Simulation summary

rev-vdW-DF2 gives ZrAl₂O₅ in No. 63 a calculated band gap Eg of 4.76 eV.
HISS gives Ti3Al in I4/mmm a calculated band gap Eg of 0.00 eV. In experiments on Ti3Al (P63/mmc), the band gap is 0 eV (metallic, no gap).
rev-vdW-DF2 predicts that CoMgGe in No. 129 (biaxial ε∥ = -0.75%, (001) plane) has a calculated band gap Eg of 0.00 eV.
MS1 gives Ca₂PF in No. 59 ((001) plane strained biaxially by +3%, remaining dimensions unchanged) a calculated band gap Eg of 1.82 eV.
HSE06 gives AlGa₄As₂Sb₃ in No. 44 a calculated band gap Eg of 0.77 eV.
HSE06 predicts that Ni₅Co₄ in No. 139 has a calculated band gap Eg of 0.00 eV.
HSE03 predicts that Fe2Sb in P4/nmm has a calculated band gap Eg of 0.00 eV.
HSE06 gives Ag₂SiSe₃ in No. 36 a calculated band gap Eg of 1.57 eV.
HISS+SOC predicts that Pb₃GeO₈ in No. 148 (lattice fixed to that of Sn₃GeO₈) has a calculated band gap Eg of 2.31 eV.
HSE12s+SOC predicts that W₂TiC₂ in No. 71 has a calculated band gap Eg of 0.00 eV.
HSE06 predicts that Ga₃Mg₆Si₂Ge in No. 5 ((001) plane strained biaxially by -2.4%, remaining dimensions unchanged) has a calculated band gap Eg of 0.00 eV.
HSE06 gives SnZnCo₂ in No. 225 ((110) plane strained biaxially by +2.4%, remaining dimensions unchanged) a calculated band gap Eg of 0.00 eV.
evGW0@r2SCAN gives CaC₂N₂Se₂ in No. 15 a calculated band gap Eg of 5.60 eV.
TASK gives BeZn3O4 in P-4m2 a calculated band gap Eg of 2.61 eV.
r2SCAN predicts that TlCaSbBr₂Cl₄ in No. 5 (-3% strain applied along the [001] axis) has a calculated band gap Eg of 3.21 eV.
PBEsol gives Al₂InP₃ in No. 119 (biaxial ε∥ = +1%, (001) plane) a calculated band gap Eg of 1.48 eV.
PBEsol predicts that Co₂CaGe₂ in No. 139 has a calculated band gap Eg of 0.00 eV.
PBEsol predicts that PbOsNbLi in No. 216 (lattice fixed to that of LiNbOsSn) has a calculated band gap Eg of 0.36 eV.
LDA gives Al₄NiTi in No. 38 a calculated band gap Eg of 0.00 eV.
PBEsol gives CuLa₂LiO₂S₂ in No. 115 (biaxial ε∥ = -0.8%, (100) plane) a calculated band gap Eg of 1.99 eV.
PBEsol predicts that CdAs₂ in No. 98 (+1.6% strain applied along the [001] axis) (remark: doubtful: the gap is so narrow that the bands may be crossed or inverted) has a calculated band gap Eg of 0.09 eV. Experiment gives unstrained CdAs2 (tetragonal, I4122) a band gap of 1.0 eV.
HSE06 predicts that TlAl₂Ir₃Mn₃Ta₃ in No. 44 ((001) plane strained biaxially by -2.25%, remaining dimensions unchanged) has a calculated band gap Eg of 0.95 eV.
HSE06 predicts that ordered Ga₀.₅Al₀.₅N in No. 129 (applied [110]–[001] shear of +4.5%) has a calculated band gap Eg of 3.14 eV.
HSE06 predicts that B₂Si₃GeP₂ in No. 5 has a calculated band gap Eg of 1.00 eV.
AM05 predicts that Zr₂In₂Ag₂TeSe₅ in No. 6 has a calculated band gap Eg of 0.33 eV.
r2SCAN gives CdZn3O4 in P-4m2 a calculated band gap Eg of 0.64 eV. In the lab, CdZn3O4 (alloy, P63mc) shows a band gap of 2.46 eV (film, near-band-edge luminescence).
HISS gives PbCdTe2 in P3m1 a calculated band gap Eg of 1.01 eV.
revTPSS predicts that GaNi₂Pd in No. 123 (biaxial ε∥ = +1.6%, (110) plane) has a calculated band gap Eg of 0.00 eV.
HISS gives ordered Zr₂Sn₀.₅Ge₀.₅ in No. 74 a calculated band gap Eg of 0.00 eV.
SCAN gives AlNi₂W in No. 194 a calculated band gap Eg of 0.00 eV.
LDA gives VIr3 in Pm-3m (at 9 GPa) a calculated band gap Eg of 0.00 eV.
PBEsol gives L12 Rh₃V (uniaxial strain ∥ [111]: +1.5%, transverse dimensions constant) a calculated band gap Eg of 0.00 eV.